Simulation summary

Q: What does SCAN give for the point defect Sb_Te (next to 1 Cd and 5 Pb) in triclinic Pb5CdSe3Te3 (P1, no. 1) (1 in 6) (remark: doubtful: it includes the strain energy of another functional's geometry)?
A: The substitution energy is 1.39 eV.

Experiment gives SnTe (Fm-3m) a volume of 31.45 Å³/atom (diffraction).
Task: estimate the DFT (LDA) result for rocksalt SnTe.
Answer: atomic volume 30.1 Å^3/atom

Task: estimate the DFT-r2SCAN result for rhombohedral Pb3Sc4O9 (R-3m, no. 166).
Answer: enthalpy of formation -2.78 eV/atom

Q: What does DFT-PBEsol give for the point defect Vac_O⁰ (next to 3 Al and 1 Cu) in cubic CuInAl4O8 (F-43m, no. 216) (28-atom cell, from the pure elements)?
A: The E_f is 4.99 eV.

Q: What does DFT-r2SCAN give for monoclinic Sc2Mn3Zn3Cd (Cm, no. 8)?
A: The density of states within about 0.4 eV of the Fermi energy is 0.606 states/eV per atom.

Q: What does DFT-r2SCAN give for orthorhombic VFe2Pd6 (Fmmm, no. 69) (remark: doubtful)?
A: The density of states within about 0.4 eV of the Fermi energy is 0.664 states/eV per atom, the spin polarization near EF is -53.15 % and the largest atomic spin magnetic moment is 3.385 Bohr magnetons.

Task: estimate the DFT-PBEsol result for SrRhO6I (P312).
Answer: wavenumber of the lowest-lying optical phonon at the Brillouin zone centre (negative if imaginary) 126.0 cm⁻¹

Task: estimate the AM05 result for the (001) surface of LaNiCu2 (P-1) (12.0 Å film).
Answer: work function φ 3.44 eV

Q: What does TM give for a (001) film of ScZnIn2 (about 7 Å thick ({0001} on the underlying hexagonal axes)) (remark: doubtful)?
A: The density of states within about 0.2 eV of the Fermi energy is 0.661 states/eV per atom.

Task: estimate the PET-OMat-S (machine-learned potential) result for the point defect Zr_Nb (site 1 of 2) in trigonal Nb3S4 (P-3m1, no. 164) (1 in 12) (remark: doubtful: it includes the strain energy of another functional's geometry).
Answer: substitution energy -1.38 eV

Task: estimate the vdW-DF3-opt1 result for a (010)-oriented surface of monoclinic Ge2Si2C (Cm, no. 8) (3.6 Å film).
Answer: valence band maximum below the vacuum level 4.98 eV

Q: What does DFT-r2SCAN give for a neutral B-on-Ga antisite in YRu2Ga2B (P4/mmm) (24-atom cell, from the pure elements)?
A: The E_f is 1.20 eV.

Task: estimate the DFT-PBEsol result for the (10-10) surface of Hf6AlAs2 (P-62m) (12.5 Å film).
Answer: work function φ 3.74 eV

Q: What does MEAM (force field) give for orthorhombic MnFe3Co2 (Cmmm, no. 65)?
A: The atomic volume is 11.6 Å^3/atom.

Q: What does WC give for a neutral Zn vacancy (site 2 of 3) in Zn6S2Se3Te (P-4m2) (24-atom cell) (remark: doubtful: the cell, or its vacuum, may be too small for this result)?
A: The calculated largest eigenvalue gap in the neighborhood of the Fermi level is 0.664 eV and the calculated energy separation between the highest filled and lowest empty states is 0.664 eV.

Task: estimate the DFT-r2SCAN result for the point defect Co_Pt (next to 8 Fe, 2 Ni and 2 Pt) in monoclinic Fe4Pt3Ni (C2/m, no. 12) (8.33% Co).
Answer: density of states within about 0.4 eV of the Fermi energy 0.635 states/eV per atom, spin polarization near EF -57.36 %, total magnetization of the cell 57.96 Bohr magnetons and largest atomic spin magnetic moment 3.271 Bohr magnetons

Task: estimate the DFT (LDA) result for the point defect Ir_Cu⁰ in tetragonal Ir3Cu (P4/mmm, no. 123) (32-atom cell).
Answer: density of states within about 0.4 eV of the Fermi energy 0.885 states/eV per atom

Experimentally, Al0.5In0.5P (alloy, F-43m) has a smallest direct gap of 2.69 eV (film, 5 K).
Q: What does DFT-HSE06 give for the point defect Pb_In (site 3 of 3) in monoclinic InAlP2 (Pm, no. 6) (1 in 6)?
A: The calculated largest eigenvalue gap in the neighborhood of the Fermi level is 0.584 eV and the calculated energy separation between the highest filled and lowest empty states is 0.000 eV.

Task: estimate the DFT-PBEsol result for a (11-20)-cut slab of KTl (about 11 Å thick).
Answer: work function φ 2.56 eV

Task: estimate the DFT-PBEsol result for a (110)-cut slab of TaNbSi (about 9 Å thick ({112} on the underlying tetragonal axes), with W for the outermost Ta).
Answer: nearest-neighbor distance averaged over all atoms 2.580 Å, geometric thickness (center to center of the outermost atoms) 6.935 Å and nearest-neighbour separation between a substitutional atom and the host film 2.557 Å

Q: What does r²SCAN+D3(BJ)-ATM give for the point defect Sb_Hg in tetragonal Li2HgBr4 (P-42m, no. 111) (1 in 4)?
A: The substitution energy is 1.90 eV.

Task: estimate the r²SCAN+D3(BJ)-ATM result for the point defect Vac_Lu⁰ (site 1 of 2) in rhombohedral YLu2ScO6 (R3, no. 146) (30-atom cell).
Answer: total magnetization of the cell 3 Bohr magnetons and largest atomic spin magnetic moment 0.837 Bohr magnetons

Task: estimate the DFT-r2SCAN result for a neutral P vacancy in PdSi3P4 (I-42m) (32-atom cell).
Answer: avg. 1NN radial relaxation around the defect (+ outward, − inward) -0.537 Å and maximum atomic displacement in the host lattice 1.602 Å

Q: What does HSE06+D3(BJ) give for the point defect Se_Te (site 2 of 5) in trigonal Pt4S3Te5 (P3m1, no. 156) (1 in 20)?
A: The substitution energy is 0.04 eV.

Task: estimate the DFT-HSE06 result for the point defect Al_Cd (next to 4 S) in rhombohedral Cd2Zn3S3Se2 (R3m, no. 160) (25% Al).
Answer: calculated energy separation between the highest filled and lowest empty states 0.000 eV

Task: estimate the DFT-PBEsol result for the (311) surface of L12 PdCu3 (Pm-3m) (4.4 Å film).
Answer: specific surface energy 1.94 J/m^2

Task: estimate the DFT-HSE06 result for the (100) surface of TiWO3 (C2/m) (10.4 Å film).
Answer: work function φ 3.77 eV

Q: What does vdW-DF3-opt1 give for RuWO5 (Pmma) (remark: doubtful: the average over energy may be far from the value at the Fermi level itself, and can even change the other way)?
A: The density of states within about 0.4 eV of the Fermi energy is 0.196 states/eV per atom.

Task: estimate the rev-vdW-DF2 result for Fe substituting for Pt in Hf2PtGe2 (C2/m) (16.7% Fe).
Answer: density of states within about 0.4 eV of the Fermi energy 0.426 states/eV per atom

Q: What does PET-MAD-S 1.6 (machine-learned potential) give for the point defect B_N (next to 1 Mo and 5 Ta) in monoclinic Ta3MoN4 (P2/m, no. 10) (1 in 16)?
A: The substitution energy is 1.45 eV.

Task: estimate the N12 result for cubic CoAl (P213, no. 198).
Answer: density of states within about 0.4 eV of the Fermi energy 0.879 states/eV per atom

Q: What does DFT-PBEsol give for the (10-10) surface of HfMn2 (P63/mmc) (12.6 Å film)?
A: The work function φ is 3.80 eV.